Benchmark for Yb2CdSe4 (Fd-3m)

Density
- calculated, r²SCAN+rVV10: 6.64 g/cm³
- measured: 6.71 g/cm³ (spinel, X-ray density)
- measured: 6.6 g/cm³ (spinel)

Volume
- calculated, r²SCAN+rVV10: 27.65 Å³/atom
- measured: 27.36 Å³/atom (diffraction)